{"compound": "Co2Pd2Ni3", "space_group": "C2/m", "method": "LDA+SOC", "magnetization M [μ_B/atom]": 0.86}
{"compound": "Nb2PdTe6", "space_group": "C2/m", "system": "-4.5% uniaxial strain along [010]", "method": "rVV10", "mean atomic volume [A^3/atom]": 27.5}
{"compound": "γ-InSe", "space_group": "R3m", "system": "+2.4% biaxial strain in the (10-10) plane", "measured": "unstrained InSe (rhombohedral, R3m): density 5.53 g/cm³; unstrained InSe (γ, R3m): a = 4.002, c = 24.961 Å (single crystal)", "method": "HSE06+D3", "lattice parameter a [Å]": 4.026, "cell length c [Å]": 26.31, "crystal density [g cm⁻³]": 5.145, "nearest-neighbor distance averaged over all atoms [Å]": 2.639, "shortest bond length from Se to its first coordination sphere [Å]": 2.639, "longest Se–X distance (X = first-shell neighbor) [Å]": 2.655}
{"compound": "GaPt6Mg", "space_group": "P4/mmm", "method": "GGA-PBEsol", "remark": "without LO-TO splitting", "ω_max(Γ) [cm^-1]": 294}
{"compound": "Mo5Ti3", "space_group": "Im-3m", "method": "r²SCAN", "crystal density [g cm⁻³]": 8.262, "nearest-neighbor distance averaged over all atoms [Å]": 2.730, "lattice parameter a [Å]": 6.304, "Ti-site bond length averaged over the 8 nearest neighbours [Å]": 2.730}
{"compound": "Mo2W2S7Te", "space_group": "P3m1", "method": "GFN1-xTB (tight binding)", "remark": "doubtful: it relaxed to a cell whose proportions differ from the given one's by over 8%; without LO-TO splitting", "ω_max(Γ) [cm^-1]": 452}
{"compound": "Y4Sb3Te", "space_group": "Pmm2", "method": "PET-OMAD-S (machine-learned potential)", "remark": "without LO-TO splitting", "ω_max(Γ) [cm^-1]": 197}
{"compound": "BeO", "space_group": "P42/mnm", "system": "-1% uniaxial strain along [100]", "measured": "unstrained BeO (P63mc): band gap 10.6 eV", "method": "HSE", "computed E_g [eV]": 9.22}
{"compound": "ZrBaO3", "space_group": "P21/m", "measured": "ZrBaO3 (Pm-3m): volume 14.73 Å³/atom (diffraction)", "method": "HSE", "mean atomic volume [A^3/atom]": 22.2}
{"compound": "TaWS5", "space_group": "C2/c", "system": "at 3 GPa", "method": "mBEEF", "mean density of states in a window of roughly ±0.4 eV centred on E_F [states/eV per atom]": 0.486}
{"compound": "LaSc3Co4Ge2Si2", "space_group": "I4mm", "system": "-1% biaxial strain in the (001) plane", "method": "GGA-PBEsol", "mean density of states in a window of roughly ±0.4 eV centred on E_F [states/eV per atom]": 0.829, "E(ε) − E(0) [meV/atom]": 1.158, "average in-plane normal stress (+ tensile, − compressive) [GPa]": -1.190}
{"compound": "Co8WTiTa2", "space_group": "P-4m2", "method": "AM05", "remark": "doubtful: the result may owe much to the strain of another method's geometry", "mean density of states in a window of roughly ±0.4 eV centred on E_F [states/eV per atom]": 1.551, "spin polarization ratio near the Fermi energy [%]": -15.70, "largest single-site spin moment (m_max) [Bohr magnetons]": 0.588}
{"compound": "AlPtCoTi", "space_group": "P4222", "method": "r²SCAN", "mean atomic volume [A^3/atom]": 13.7}
{"compound": "In2Ag3", "space_group": "Fddd", "method": "SevenNet-0 (machine-learned potential)", "ΔE_f [eV/atom]": -0.01}
{"compound": "RbCs3OCl2", "space_group": "Immm", "method": "MACE-MPA-0 (machine-learned potential)", "mean atomic volume [A^3/atom]": 39.1}
{"compound": "HgZn3MnZr", "space_group": "R3m", "system": "+2.4% uniaxial strain along [0001], other dimensions held", "method": "AM05", "mean density of states in a window of roughly ±0.2 eV centred on E_F [states/eV per atom]": 0.553, "spin polarization ratio near the Fermi energy [%]": -28.04, "largest single-site spin moment (m_max) [Bohr magnetons]": 2.614}